GaSY in No. 129 was studied in r²SCAN+rVV10, where its ρ_calc equals 4.97 g/cm³, its crystal binding energy relative to isolated atoms equals 4.96 eV/atom and its DOS at E_F equals 0.512 per eV per atom.

Within r2SCAN meta-GGA, BaBiPo3 in No. 129 is found to have a solar-weighted absorptance of a planar surface of 35 %, a −Re(ε)/Im(ε) at a wavelength of 633 nm of 0.32, a reflectance at 633 nm of 68 % and a T_vis (daylight, 10 nm thick film) of 51 %.

Within r2SCAN meta-GGA, Bi2ILuO4 in No. 123 is found to have an average volume per atom of 18 Å³/atom. Experimentally, Bi2ILuO4 (P4/mmm) has a volume of 17.89 Å³/atom (diffraction).

F6PbRb2 in No. 164 was studied in r²SCAN+rVV10, where its orientation-averaged dn/dp equals 12.35 10⁻³ per GPa, its max. stress optical coefficient (SOC) equals 2.28 per TPa, its max. AOFM for longitudinal acoustic waves equals 5.60 10⁻¹⁵ s³/kg and its max. Brillouin FOM (n⁷p²/ρv) equals 73.2 10⁻⁹ m² s/kg.

B3O8ScSi in No. 14 was studied in r2SCAN meta-GGA, where its ρ_calc equals 3.35 g/cm³, its E_compound − E_competing phases equals 45 meV atom⁻¹ and its crystal binding energy relative to isolated atoms equals 6.74 eV/atom.

NaCo2P2 in I4/mmm was studied in r2SCAN meta-GGA, where its intrinsic resistivity at 300 K equals 21 μΩ-cm.

Within r2SCAN meta-GGA, AcSn2Tc4 in No. 65 is found to have a ρ_calc of 9.75 g/cm³, an E_compound − E_competing phases of 36 meV atom⁻¹, a crystal binding energy relative to isolated atoms of 5.26 eV/atom and a DOS at E_F of 0.45 per eV per atom.

Within anisotropic Eliashberg theory in r²SCAN, half-Heusler BiNiZr is found to have a T_c (anisotropic Eliashberg, r2SCAN) of 2.5 K.